DFT results

With BLYP, we obtain for Pb2ZrTiO6 in R3m an energy per atom referenced to the P4/mmm structure of -39.50 meV atom⁻¹.
With rev-vdW-DF2, we obtain for TiSe₂ in P3̄m1, no. 164 (cell parameters taken from HfSe₂) a nearest-neighbor distance averaged over all atoms of 2.609 Å and a mean Ti-site bond distance (CN = 6) of 2.609 Å.
With PBE0, we obtain for PBr₃ in P6₃, no. 173 (biaxial ε∥ = -0.5%, (0001) plane) a calculated bandgap energy of 4.7 eV.
Calculations on Co2P2S3Se3 in R3 with SCAN yield a calculated bandgap energy of 0.0 eV.
With PBEsol, we obtain for ordered In₀.₅Al₀.₅P₀.₅As₀.₅ in Pmm2, no. 25 (uniaxial strain ∥ [001]: +1%, transverse dimensions constant) (remark: doubtful) a total (electronic + ionic) dielectric constant of 13.
Calculations on Ni with EAM (force field) yield a bulk modulus K of 181 GPa. Experimentally, it has a bulk modulus of 190 GPa (fcc).
Calculations on RuAl2 in Fddd with r2SCAN yield an atomic volume of 14 Å³/atom.
Calculations on YCr₂Ga₃ in P6/mmm, no. 191 with PBE yield a largest atomic spin magnetic moment of 2.800 μB.
With PET-MAD-S 1.6 (machine-learned potential), we obtain for Ta₂NbWO₈ in Imm2, no. 44 an atomic volume of 12 Å³/atom.
With PBE, we obtain for ZrGa₃ in I4/mmm, no. 139 an atomic volume of 18 Å³/atom. As measured, ZrGa3 (I4/mmm) has a volume of 17.21 Å³/atom (diffraction).
With PBE+D3(BJ), we obtain for PdNiTe4 in P2/m (-1.5% biaxial strain in the (001) plane) a mean density of states in a window of roughly ±0.2 eV centred on EF of 0.479 states/eV per atom, a strain energy per atom of 3.636 meV atom⁻¹ and a ⟨σ∥⟩ (tension positive) of -1.734 GPa.
With PBEsol, we obtain for TiVW2N2 in C2221 (-3% biaxial strain in the (001) plane) a mean density of states in a window of roughly ±0.4 eV centred on EF of 0.421 states/eV per atom.